Computed values

AlGaO3 (space group R-3), +2.4% [0001] uniaxial strain by GW (G0W0 from PBE) -> calculated VBM–CBM gap 5.71 eV [experiment: AlGaO3 (alloy, R-3c): band gap = 6.45 eV (film, XPS energy-loss onset)]
Sn2LaKO6 (space group P4/mmm), ε_biax = +3% in the (001) plane by r²SCAN -> calculated VBM–CBM gap 1.76 eV
In3GaSe2S2 (space group P3m1) by r2SCAN+D3(BJ) -> calculated VBM–CBM gap 1.02 eV
CsRbPdBr5Cl (space group Imm2) by rSCAN -> calculated VBM–CBM gap 0.74 eV
Al5N3As2 (space group I-4m2) by LAK -> calculated VBM–CBM gap 0.00 eV
Heusler MnRh2Ge (space group Fm-3m) by AM05 -> calculated VBM–CBM gap 0.00 eV
RuTa4S8 (space group P-3m1), +3% equibiaxial strain in (0001), other strain components zero by LDA (VWN) -> calculated VBM–CBM gap 0.00 eV
ZrSiC2 (space group P3m1), ε_biax = -1% in the (0001) plane by PBEsol -> calculated VBM–CBM gap 0.61 eV